GaAl6As7 [R3m]; PET-MAD-S 1.6 (machine-learned potential); mean atomic volume: 22.9 Å³ per atom
rhombohedral ordered Ga0.5Al1.5O3 [R3]; MACE-MPA-0 (machine-learned potential); mean atomic volume: 9.0 Å³ per atom
tetragonal ordered Ge0.25Si0.75 [P-4m2], (100) plane strained biaxially by +2%; DFT-PBE; mean atomic volume: 22.0 Å³ per atom
hexagonal GaAs [P63/mmc]; PBE+D3(BJ); mean atomic volume: 19.0 Å³ per atom [measured: GaAs (F-43m): volume = 22.59 Å³/atom (diffraction)]
monoclinic Sr2ZrCN4 [C2/m]; PET-MAD-S 1.6 (machine-learned potential); mean atomic volume: 13.8 Å³ per atom
rhombohedral Sn2SiC [R3m], under 2 GPa; rVV10; mean atomic volume: 20.6 Å³ per atom
orthorhombic Zr2CSi [Pmmn], under 3 GPa; DFT (r2SCAN); mean atomic volume: 16.0 Å³ per atom
monoclinic NbSnS4 [P2/m], uniaxial strain ε = -2.25% along [010]; PBE+D3(BJ); mean atomic volume: 20.7 Å³ per atom